First-principles data

According to r²SCAN, orthorhombic GaInNa<sub>2</sub>Se<sub>4</sub> (Amm2) has a formation energy of -0.96 eV/atom.
According to HSE06, W2CoCuAl4 (R-3m) (remark: doubtful: it includes the strain energy of another functional's geometry) has a formation energy of 0.15 eV/atom.
At the SCAN+rVV10 level, orthorhombic Ga<sub>2</sub>TiZr<sub>5</sub>C<sub>2</sub> (Amm2) shows a density of states within about 0.2 eV of the Fermi level of 0.694 states/eV per atom.
At the PET-MAD-S 1.6 (machine-learned potential) level, tetragonal ZnAuAgSiTe<sub>4</sub> (I-4) shows an elastic constant C44 of 25.16 GPa, a Poisson's ratio (Hill average) of 0.341, a longitudinal speed of sound in a polycrystal of 3.388 km/s, a transverse speed of sound in a polycrystal of 1.665 km/s and an elastic Debye temperature of 179.9 K.
At the EAM (force field) level, hexagonal Cu<sub>5</sub>Au (P-62m) shows a volume of 12.8 Å³/atom.
At the HSE06 level, Zr6RuIn2 (P-62m) shows a lowest optical phonon at the zone centre (negative if imaginary) of 65.66 cm⁻¹.
At the GGA-PBEsol level, trigonal TaZrC<sub>2</sub> (P-3m1) shows a formation energy of -0.81 eV/atom.
According to optB88-vdW, rhombohedral Cu<sub>3</sub>SrBa<sub>2</sub>As<sub>3</sub> (R32) (uniaxial strain ∥ [11-20]: +1%) has a density of states within about 0.4 eV of the Fermi level of 0.271 states/eV per atom.
At the r²SCAN level, Nb5Mn (P4/mmm) shows a lattice constant a of 3.196 Å, a lattice constant c of 9.821 Å, a density of 8.597 g/cm³, a mean distance to the nearest neighbour of 2.760 Å, a shortest distance from Mn to its first shell of neighbours of 2.705 Å and a longest distance from Mn to its first shell of neighbours of 2.705 Å.
At the r²SCAN level, L12 Pd<sub>3</sub>Cr ((001)-plane biaxial strain: -0.8%) shows a volume of 14.7 Å³/atom.
According to r²SCAN, cubic CoMo (Pm-3m) (at the lattice parameters of TiCo) has a net magnetic moment of 1.20 μB/atom.
Measurements on HgSe (F-43m) find a formation enthalpy of -43.3 kJ/mol. At the r²SCAN level, NaCl-type mercury(II) selenide shows a formation energy of -0.12 eV/atom.
According to HSE06, orthorhombic AuAgCs<sub>2</sub>Cl<sub>5</sub>F (Fmm2) has a volume of 30.5 Å³/atom.
According to SevenNet-0 (machine-learned potential), TiMn2Ga (Fm-3m) (on the lattice of TiRu2Ga) has a shear modulus (Hill average) of 21.20 GPa, a Young's modulus (Hill average) of 58.47 GPa, an elastic constant C11 of 90.93 GPa, an elastic constant C12 of 75.18 GPa, an elastic constant C44 of 40.08 GPa and a Poisson's ratio (Hill average) of 0.379.
At the r2SCAN+D3(BJ) level, monoclinic K<sub>2</sub>Ti<sub>4</sub>O<sub>9</sub> (potassium tetratitanate) (C2/m) shows a mean electron effective mass of 2.53 m_e.
According to GGA-PBEsol, monoclinic CdCr<sub>2</sub>C (Cm) (parallel spins) has a volume of 12.0 Å³/atom.
According to rigid-ion Morse (force field), tetragonal SrSnO3 (I4/mcm) (-3% biaxial strain in the (001) plane) has an energy relative to the unstrained cell of 21.89 meV/atom and a mean in-plane stress, positive in tension of -9.154 GPa.
At the r2SCAN+D4 level, CH3F2NOS (P-1) shows a volume of 11.2 Å³/atom.
According to GGA-PBEsol, trigonal Cd<sub>2</sub>PbSeTe<sub>2</sub> (P3m1) has a formation energy of -0.31 eV/atom.
According to GGA-PBEsol, rhombohedral Ga<sub>7</sub>P<sub>6</sub>Sb (R3m) (at the lattice parameters of In<sub>7</sub>P<sub>6</sub>Sb) has a calculated band gap of 0.00 eV.
At the r²SCAN level, AuCdSb (P213) shows a volume of 24.8 Å³/atom.
According to PBEsol+D3(BJ), Bi3InS6 (R-3m) (R-3m order with 0% unlike pairs) (remark: doubtful: it includes the strain energy of another functional's geometry) has a formation energy of -0.59 eV/atom.
According to Stillinger-Weber (force field), orthorhombic Hg<sub>2</sub>Cd<sub>3</sub>Te<sub>5</sub> (Imm2) has a volume of 33.9 Å³/atom.
According to mBEEF, monoclinic SO<sub>3</sub> (sulfur(VI) oxide) (P2<sub>1</sub>/c) has a mean electron effective mass of 0.83 m_e.
At the PET-OMat-S (machine-learned potential) level, Ti4Mo3 (I4/mmm) (remark: without LO-TO splitting) shows a highest zone-center phonon frequency of 262 cm-1.
At the PET-OMat-S (machine-learned potential) level, monoclinic Cu<sub>2</sub>AgRu (P2/m) ((001)-plane biaxial strain: +2.4%) shows a volume of 14.4 Å³/atom.
In the lab, TlCs2Cl5 (Pnma) shows a volume of 32.49 Å³/atom (diffraction). According to r²SCAN, tetragonal TlCs<sub>2</sub>Cl<sub>5</sub> (I4mm) has a volume of 37.1 Å³/atom.
According to evGW0@r2SCAN, hexagonal AgCuGa<sub>2</sub>O<sub>4</sub> (P-6m2) has a calculated smallest direct gap of 2.692 eV.
According to HSE06+D3(BJ), monoclinic NbTiVS<sub>6</sub> (Cm) (uniaxial strain ∥ [010]: -0.75%) has a net magnetic moment of 0.22 μB/atom.
According to EAM (force field), tetragonal Pd<sub>9</sub>Fe<sub>2</sub>Mg (I4/mmm) (ordered, space group I4/mmm, 56% unlike pairs) has an energy relative to the P4/mmm order of 6.769 meV/atom.
According to Stillinger-Weber (force field), trigonal Zn<sub>4</sub>Cd<sub>2</sub>Se<sub>3</sub>Te<sub>3</sub> (P3m1) has a lowest optical phonon at the zone centre (negative if imaginary) of 29.69 cm⁻¹.
According to PET-OMat-S (machine-learned potential), tetragonal PdRu<sub>3</sub>Hf<sub>8</sub> (P4/mmm) (remark: without LO-TO splitting) has a highest zone-center phonon frequency of 175 cm-1.